{"compound": "Nb2CSi", "space_group": "R-3m", "method": "PET-MAD-S 1.6 (machine-learned potential)", "remark": "without LO-TO splitting", "highest zone-center phonon frequency [cm⁻¹]": 615}
{"compound": "Ba2LaSbO6", "space_group": "R-3", "system": "+2% biaxial strain in the (0001) plane", "method": "r²SCAN", "remark": "without LO-TO splitting", "highest zone-center phonon frequency [cm⁻¹]": 695}
{"compound": "ordered W0.5Mo0.5S2", "space_group": "P-6m2", "system": "-1.2% biaxial strain in the (0001) plane", "method": "PBE+D3(BJ)", "remark": "without LO-TO splitting", "highest zone-center phonon frequency [cm⁻¹]": 472}
{"compound": "Heusler TiFe2Sn", "method": "PET-OMAD-S (machine-learned potential)", "remark": "without LO-TO splitting", "highest zone-center phonon frequency [cm⁻¹]": 265}
{"compound": "Na2MgZn", "space_group": "P63/mmc", "system": "on the lattice of Na2MgCd", "method": "PET-MAD-S 1.6 (machine-learned potential)", "remark": "without LO-TO splitting", "highest zone-center phonon frequency [cm⁻¹]": 174}
{"compound": "AuAlTeSe", "space_group": "Pmm2", "method": "optB88-vdW", "remark": "without LO-TO splitting", "highest zone-center phonon frequency [cm⁻¹]": 273}
{"compound": "Rb2TiF6", "space_group": "P-3m1", "method": "PBE", "remark": "without LO-TO splitting", "highest zone-center phonon frequency [cm⁻¹]": 565}
{"compound": "HfMoV2O8", "space_group": "P2", "method": "CHGNet 0.3.0 (machine-learned potential)", "remark": "without LO-TO splitting", "highest zone-center phonon frequency [cm⁻¹]": 675}
{"compound": "ordered AlP0.6As0.4", "space_group": "I-4m2", "method": "PBE", "remark": "without LO-TO splitting", "highest zone-center phonon frequency [cm⁻¹]": 445}
{"compound": "CuSnO2", "system": "two-dimensional structure", "method": "PET-OMAD-S (machine-learned potential)", "remark": "without LO-TO splitting", "highest zone-center phonon frequency [cm⁻¹]": 562}
{"compound": "hcp La", "space_group": "P6_3/mmc", "system": "-1.2% uniaxial strain along [11-20]", "method": "PBEsol", "remark": "without LO-TO splitting", "highest zone-center phonon frequency [cm⁻¹]": 79}
{"compound": "TiMoN2", "space_group": "P63/mmc", "method": "PET-OMat-S (machine-learned potential)", "remark": "without LO-TO splitting", "highest zone-center phonon frequency [cm⁻¹]": 604}
{"compound": "alpha-HgS", "system": "-0.75% biaxial strain in the (10-10) plane", "method": "PET-MAD-S 1.6+D3(BJ) (machine-learned potential)", "remark": "without LO-TO splitting", "highest zone-center phonon frequency [cm⁻¹]": 338, "measured": "unstrained HgS (cinnabar, P3121): highest zone-centre phonon 347.6 cm⁻¹ (powder, Raman spectroscopy)"}
{"compound": "KNbO3", "space_group": "P4mm", "system": "-2.4% biaxial strain in the (001) plane", "method": "PBE", "remark": "without LO-TO splitting", "highest zone-center phonon frequency [cm⁻¹]": 810, "measured": "unstrained KNbO3 (orthorhombic perovskite, Amm2): highest zone-centre phonon 601 cm⁻¹ (ceramic, Raman)"}
{"compound": "PdAl2", "space_group": "Fm-3m", "method": "PBE", "remark": "without LO-TO splitting", "highest zone-center phonon frequency [cm⁻¹]": 269}
{"compound": "RbYMn2O6", "space_group": "P-6m2", "method": "SevenNet-l3i5 (machine-learned potential)", "remark": "without LO-TO splitting", "highest zone-center phonon frequency [cm⁻¹]": 664}
{"compound": "zinc blende WC", "method": "PBE", "remark": "without LO-TO splitting", "highest zone-center phonon frequency [cm⁻¹]": 596}
{"compound": "CoCl2", "system": "two-dimensional structure, +1% uniaxial strain in its plane, at right angles to a shortest lattice vector", "method": "MACE-MPA-0 (machine-learned potential)", "remark": "without LO-TO splitting", "highest zone-center phonon frequency [cm⁻¹]": 216}
{"compound": "ZnSiN2", "space_group": "P3m1", "method": "PBE+D3", "remark": "without LO-TO splitting", "highest zone-center phonon frequency [cm⁻¹]": 1000}
{"compound": "Ni2AuInSb", "space_group": "P3m1", "method": "MACE-MPA-0 (machine-learned potential)", "remark": "without LO-TO splitting", "highest zone-center phonon frequency [cm⁻¹]": 201}
{"compound": "NbWO4", "space_group": "Cmmm", "method": "PBE", "remark": "without LO-TO splitting", "highest zone-center phonon frequency [cm⁻¹]": 658}
{"compound": "diamond-cubic Ge", "space_group": "Fd-3m", "method": "MACE-MPA-0 (machine-learned potential)", "remark": "without LO-TO splitting", "highest zone-center phonon frequency [cm⁻¹]": 274, "measured": "highest zone-centre phonon 300 cm⁻¹ (at room temperature, by Raman spectroscopy, on intrinsic Ge)"}
{"compound": "CdPt2", "space_group": "Fd-3m", "method": "PET-OMAD-S (machine-learned potential)", "remark": "without LO-TO splitting", "highest zone-center phonon frequency [cm⁻¹]": 264}
{"compound": "YNi2Si2", "space_group": "I4/mmm", "method": "PBEsol", "remark": "without LO-TO splitting", "highest zone-center phonon frequency [cm⁻¹]": 400}
{"compound": "cubic Na3SbSe4", "space_group": "I-43m", "system": "+1% biaxial strain in the (001) plane", "method": "PBEsol", "remark": "without LO-TO splitting", "highest zone-center phonon frequency [cm⁻¹]": 245}
{"compound": "In2GaSb3", "space_group": "Imm2", "method": "r²SCAN", "remark": "without LO-TO splitting", "highest zone-center phonon frequency [cm⁻¹]": 208}
{"compound": "ScAlAs2", "space_group": "P3m1", "method": "r²SCAN", "remark": "without LO-TO splitting", "highest zone-center phonon frequency [cm⁻¹]": 333}
{"compound": "Th2Au", "space_group": "I4/mcm", "method": "r²SCAN", "remark": "without LO-TO splitting", "highest zone-center phonon frequency [cm⁻¹]": 117}
{"compound": "Ir2ZnB2", "space_group": "I4/mmm", "system": "-3.6% biaxial strain in the (001) plane, other dimensions held", "method": "PBE", "remark": "without LO-TO splitting", "highest zone-center phonon frequency [cm⁻¹]": 771}
{"compound": "zinc blende BP", "method": "PBEsol", "remark": "without LO-TO splitting", "highest zone-center phonon frequency [cm⁻¹]": 810, "measured": "highest zone-centre phonon 794 cm⁻¹ (zinc blende, 300 K, Raman scattering)"}
{"compound": "hcp Fe", "space_group": "P63/mmc", "method": "MACE-MPA-0 (machine-learned potential)", "remark": "without LO-TO splitting", "highest zone-center phonon frequency [cm⁻¹]": 201}
{"compound": "AlSb", "space_group": "F-43m", "method": "PBEsol", "remark": "without LO-TO splitting", "highest zone-center phonon frequency [cm⁻¹]": 318, "measured": "highest zone-centre phonon 319 cm⁻¹ (infrared reststrahlen reflectivity)"}